DFT results

FrCrSe2 (R-3m), (11-20) surface, 3.9 Å film
functional: HISS
net magnetic moment μ: 0.8 μ_B/atom

orthorhombic thallium cadmium bromide TlCdBr3 (001) surface (#62), 15.2 Å slab
functional: WC
remark: doubtful: it includes the strain energy of another functional's geometry
surface energy per unit area: 0.1 J/m²

hexagonal titanium silicide Ti2Si (#189)
functional: MS-PBEl
calculated E_gap: 0.0 eV

orthorhombic La3As2S (100) surface (#71), 8.5 Å slab
functional: DFT-LDA
WF: 3.2 eV

triclinic indium tin oxide In4Sn3O12 (#1), point defect Mg_In (site 3 of 4), 1/8 substitution
functional: TM
remark: doubtful
calculated largest gap near EF: 0.886 eV
experimental value: In4Sn3O12 (phase not stated): optical gap 3.5 eV (film, 1e+21 carriers per cm³, 298 K, rough value, sputtered at room temperature, degenerate n-type, optical transmission)

tetragonal cesium magnesium bromide Cs2MgBr4 (100) surface (#139), 5.4 Å slab
functional: DFT-LDA
surface energy per unit area: 0.2 J/m²

Sc3Au2AlZn3 (Cm)
functional: r2SCAN meta-GGA
heat of formation: -0.6 eV atom⁻¹

tetragonal Y5PtZn4 intermetallic (#123), (101) face, 3.5 Å slab
functional: HSEsol
WF: 3.6 eV

YCrO4F (C2/m), S substituting for O (site 1 of 3), 1 in 16
functional: GAM
remark: doubtful: it includes the strain energy of another functional's geometry
substitution energy E_sub: 2.6 eV

MgLa2N2 (I4/mmm), (110) surface, 10.6 Å film
functional: r2SCAN+SOC
WF: 2.3 eV

lonsdaleite germanium
functional: r2SCAN meta-GGA
cell volume per atom: 23 A^3/atom
experimental value: Ge (Fd-3m): volume 22.63 Å³/atom (298 K, diffraction)

Ag4Al3 (Immm), (100) surface, 4.6 Å film
functional: r2SCAN meta-GGA
mean nearest-neighbour distance: 2.739 Å
vertical distance between the film's topmost and bottommost nuclei: 3.034 Å
minimum atomic pair distance r_min: 2.694 Å

GeP (P-3m1), sheet, 1 layer
functional: r2SCAN+D3(BJ)
valence band maximum below the vacuum level: 6.0 eV

TaNiGe (Pnma), (100) surface, 6.2 Å film
functional: r2SCAN+rVV10
calculated E_gap: 0.0 eV

cubic Sc6Si2C (111) surface (#225), 5.0 Å slab
functional: DFT (PBEsol)
N(E) within ~0.2 eV of EF: 1.340 states/eV per atom

tetragonal YScAg4 intermetallic (#123), (110) face, 10.1 Å slab
functional: DFT (PBEsol)
WF: 3.9 eV

trigonal magnesium zinc fluoride MgZn2F6 (#162)
functional: DFT (PBEsol)
lowest zone-center optical phonon frequency (negative if imaginary): 80.05 cm^-1

Ca4AuZn (P4/mmm)
functional: HSE06 hybrid DFT
N(E) within ~0.4 eV of EF: 0.649 states/eV per atom

tetragonal YAu2Ga2 intermetallic (#139), point defect Li_Ga, 1/10 substitution
functional: DFT (PBEsol)
substitution energy E_sub: -0.2 eV

tetragonal Y3ZrRh4 intermetallic (#123), neutral point defect v_Rh (8-fold site), supercell size: 32 atoms
functional: HSE06 hybrid DFT
N(E) within ~0.4 eV of EF: 0.459 states/eV per atom

monoclinic CeRuSn intermetallic (#12), (010) face, 9.5 Å slab
functional: N12
N(E) within ~0.2 eV of EF: 2.178 states/eV per atom

lanthanum stannate pyrochlore, point defect Ti_La, 1/8 substitution
functional: PBEsol+U
total spin moment ms of the cell: 1 μ_B
maximum local spin moment: 0.923 μ_B

monoclinic Ir7Rh3 intermetallic (#12), (010) face, 7.6 Å slab
functional: r2SCAN+SOC
WF: 5.5 eV

monoclinic cesium chromium selenide CsCr5Se8 (#12), neutral point defect v_Cr (site 3 of 3), supercell size: 28 atoms
functional: r2SCAN meta-GGA
average outward displacement of the defect's nearest neighbors: 0.091 Å
largest atomic shift in the host crystal: 0.154 Å